DFT results

With PBEsol+SOC, we obtain for Co$_3$Ru$_3$Ge$_2$Si (P-62m, #189) a calculated band gap E$_g$ of 0.00 eV.
Calculations on a (001) surface slab of Zr$_3$Se$_4$ (≈12-Å-thick layer) with DFT (r2SCAN) yield a DOS within ~0.2 eV of E$_F$ of 0.313 states/eV per atom.
With DFT (r2SCAN), we obtain for the Sr$_3$In$_2$P$_4$ (001) surface (Pnnm, #58) (6.4-Å-thick slab) an electron affinity of 3.71 eV.
Calculations on the BaCaCdAs$_2$ (110) surface (Cmc2$_1$, #36) (8.6-Å-thick slab) with BLYP yield an electron affinity of 2.07 eV.
With revTPSS, we obtain for HgBa$_2$CuO$_4$ (P4/mmm, #123) a DOS within ~0.4 eV of E$_F$ of 0.102 states/eV per atom.
With WC, we obtain for a lithium-on-hafnium substitution in rock-salt HfN (Fm-3m, #225) (dopant: Li, 6.25%) a DOS within ~0.4 eV of E$_F$ of 0.286 states/eV per atom.
Calculations on the V$_2$Fe (10-10) surface (P-3m1, #164) (14.0-Å-thick slab) with DFT-LDA (remark: doubtful: it includes the strain energy of another functional's geometry) yield a surface energy of 3.48 J/m².
With PET-MAD-S 1.6 (machine-learned potential), we obtain for an yttrium-on-barium substitution in BaMg$_2$AuAg (I4mm, #107) (1/5 substitution) a substitutional energy of 0.36 eV.
With DFT (r2SCAN), we obtain for a tin-on-aluminum substitution in Sc$_3$Zn$_8$Al (R3m, #160) (1/4 substitution) a DOS within ~0.4 eV of E$_F$ of 0.631 states/eV per atom.
Calculations on the MgCdZn$_4$O$_6$ (100) surface (C2/m, #12) (13.0-Å-thick slab) with DFT (r2SCAN) yield a mean NN distance of 2.125 Å, a slab thickness between the outermost nuclei of 11.10 Å and a smallest interatomic separation of 2.051 Å.
Calculations on a neutral Cd vacancy (site 1 of 4) in MgCd2Te3 (Cm) (36-atom cell, from the pure elements) with TM (remark: doubtful: it includes the strain energy of another functional's geometry) yield a defect formation enthalpy ΔH$_f$ of 2.66 eV.
With r2SCAN+D4, we obtain for the (110) surface of FrTlCl3 (Fm-3m) (7.8 Å film) a surface energy of 0.18 J/m².
With hybrid DFT (HSE06), we obtain for D024 TiPd$_3$ a V/N of 14.7 Å^3/atom. Experiment gives TiPd3 (Pm-3m) a volume of 13.94 Å³/atom (diffraction).
Calculations on CdS (R3m, #160) with hybrid DFT (HSE06) yield a calculated band gap E$_g$ of 2.16 eV. In experiments on CdS (wurtzite, P63mc), the band gap is 2.41 eV (300 K).
With hybrid DFT (HSE06), we obtain for a cadmium-on-sodium substitution in Cs$_2$NaGaF$_6$ (R-3m, #166) (1/4 substitution) a calculated max. energy gap near E$_F$ of 5.861 eV and a calculated HOMO-LUMO energy gap ΔE$_{HL}$ of 0.000 eV.
Calculations on a manganese-on-nickel substitution (site 4 of 4) in MoNi$_9$Al$_2$ (P4/mmm, #123) (dopant: Mn, 5.56%) with DFT (r2SCAN) yield a DOS within ~0.4 eV of E$_F$ of 0.620 states/eV per atom, a spin polarization near E$_F$ of -24.11 %, a total spin magnetic moment of the cell of 2.688 μB and a max. atomic spin moment m$_s$ of 2.754 μB.